{"formula": "Ti₄Zr₂BaO₁₃ (110)", "sg": "C2/m", "xc": "DFT-r2SCAN", "remark": "perhaps lowered by a distortion", "surface energy per unit area [J/m²]": 0.41}
{"formula": "calcite-type scandium borate", "sg": "R-3c", "xc": "DFT-r2SCAN", "V/N [Å^3/atom]": 10.0, "experiment": "volume 9.93 Å³/atom (diffraction)"}